Compound; Space group; Case; Functional; Heat of formation [eV atom⁻¹]; measured
Fe16CdGe7O32; Cm; -; r2SCAN+U; -1.69; -
CdNd2Te4; Fd-3m; -; r2SCAN; -1.35; -
TcMo2Ge3Si3; P212121; -; r2SCAN; -0.30; -
SnNi4Ge; Pmn21; -; r2SCAN; -0.15; -
Y6MoSb2; P-62m; no spin; r2SCAN; -0.61; -
MgCaSe2; Fd-3m; -; r2SCAN+rVV10; -1.89; -
D022 Pd3Ta; -; -; r2SCAN; -0.48; formation enthalpy -144.4 kJ/mol (direct synthesis calorimetry at 1473 K)
AlFe5Zr3; P63/mcm; -; r2SCAN; -0.27; -
ZnNi2Ge3; R-3m; -; r2SCAN; -0.17; -
CrNi15Mg8O24; Cmm2; -; r2SCAN+U; -1.86; -
Ba2Th3Sn3C; P63/mcm; -; r2SCAN; -0.58; -
PbNb2B3; Cmmm; -; r2SCAN; -0.56; -